[DFT-r2SCAN] Y3CBi in Cmmm: B0 = 71 GPa
[DFT-r2SCAN] orthorhombic Al3 Mo1 in Immm, orthorhombic: B0 = 148 GPa
[DFT-r2SCAN] hexagonal Ca1 Pd5 in P6/mmm, hexagonal: B0 = 129 GPa
[DFT-r2SCAN] monoclinic F7 Pa1 Rb2 in C2/c, monoclinic: B0 = 39 GPa
[DFT-r2SCAN] monoclinic O6 Ru1 Y2 in P21/c, monoclinic: B0 = 84 GPa
[r2SCAN+rVV10] hexagonal Bi3 La3 Y2 in P63/mcm, hexagonal: B0 = 54 GPa
[DFT-r2SCAN] YIn7 in Fm-3m: B0 = 50 GPa
[DFT-r2SCAN] monoclinic Ba2 Ge1 O10 Si3 in P21, monoclinic: B0 = 55 GPa
[DFT-r2SCAN] rhombohedral Ba1 O8 P2 Sr2 in R3m, rhombohedral: B0 = 86 GPa
[DFT-r2SCAN] tetragonal Cd1 Cs2 O4 Sn1 in I-4, tetragonal: B0 = 46 GPa
[r2SCAN+rVV10] Hf2(CN2)N2 in P-3m1: B0 = 183 GPa
[r2SCAN+rVV10] Gd5S7 in C2/m: B0 = 81 GPa
[DFT-r2SCAN] orthorhombic B1 Ca1 Ga1 O4 in Ccc2, orthorhombic: B0 = 88 GPa
[DFT-r2SCAN] trigonal Mg3 S1 Se2 in P-3m1, trigonal: B0 = 70 GPa
[r2SCAN+rVV10] Ba2MgSi2O7 in C2/c: B0 = 85 GPa [expt.: bulk modulus = 85 GPa (high-pressure synchrotron X-ray diffraction)]
[DFT-PBEsol] monoclinic Cu2 In2 La1 in C2/m, monoclinic: B0 = 78 GPa
[DFT-r2SCAN] orthorhombic Co1 Nd5 Te2 in Pbam, orthorhombic: B0 = 53 GPa
[DFT-r2SCAN] orthorhombic B3 Ge2 Ni8 in Pmmn, orthorhombic: B0 = 217 GPa
[r2SCAN+rVV10] tetragonal Hg1 Mg2 Te4 Zn1 in I-42m, tetragonal: B0 = 43 GPa
[DFT-r2SCAN] monoclinic B2 Dy1 Ni2 in C2/c, monoclinic: B0 = 175 GPa
[r2SCAN+rVV10] tetragonal Hf4 N4 Ta1 in I4/m, tetragonal: B0 = 268 GPa
[r2SCAN+rVV10] monoclinic scandium sesquitelluride in C2/m, monoclinic: B0 = 43 GPa
[DFT-r2SCAN] rhombohedral N1 O1 Ti3 in R3c, rhombohedral: B0 = 229 GPa
[r2SCAN+rVV10] tetragonal Ag2 Al1 Ga1 S4 in I-4, tetragonal: B0 = 72 GPa
[DFT-r2SCAN] monoclinic Ga3 Ir1 Y3 in C2/m, monoclinic: B0 = 86 GPa
[DFT-r2SCAN] orthorhombic silicon monoselenide in Cmc21, orthorhombic: B0 = 22 GPa
[r2SCAN+rVV10] cubic vanadium metal in Im-3m, cubic: B0 = 198 GPa [expt.: bulk modulus = 160 GPa (bcc)]
[DFT-r2SCAN] rhombohedral N2 V3 in R-3c, rhombohedral: B0 = 300 GPa
[DFT-r2SCAN] hexagonal Fe1 Sb2 Sc6 in P-62m, hexagonal: B0 = 75 GPa
[r2SCAN+rVV10] Sc3SbTe3 in Pm-3m: B0 = 62 GPa
[r2SCAN+rVV10] tetragonal F7 K3 Si1 in P4/mbm, tetragonal: B0 = 40 GPa
[r2SCAN+rVV10] monoclinic Ag2 Cd1 Ge1 S1 Se3 in Cm, monoclinic: B0 = 53 GPa